Calculated properties

formula  symmetry  system  experiment  method  remark  result
Br₆Cs₂Pt  -  (110)-oriented film, ~8 Å thick  -  DFT-PBEsol  -  lattice constant a 7.507 Å; b lattice parameter 10.62 Å; average nearest-neighbor distance ⟨d_NN⟩ 2.724 Å; vertical distance between the top and bottom atoms 7.057 Å
C14 Laves phase TiFe2  P63/mmc  -  a = 4.793, c = 7.81 Å (powder, energy-dispersive XRD at zero pressure)  DFT-PBE  doubtful  lattice constant a 4.764 Å; lattice parameter c 7.753 Å
Ba₂NbO₆Zr  P4/mmm, no. 123  indium on the barium site, 1/8 substitution  -  DFT-PBEsol  -  lattice constant a 4.131 Å; lattice parameter c 8.265 Å; mean dopant-site bond length (CN = 12) 2.985 Å; relative variation of the volume per atom -0.401 %
Nb₂Se₈TiV  C2/m, no. 12  -  -  DFT-PBEsol  -  lattice constant a 11.20 Å; b lattice parameter 6.820 Å; lattice parameter c 6.402 Å; density ρ 6.224 g/cm^3; average nearest-neighbor distance ⟨d_NN⟩ 2.503 Å; conventional unit cell angle β 90.62 degrees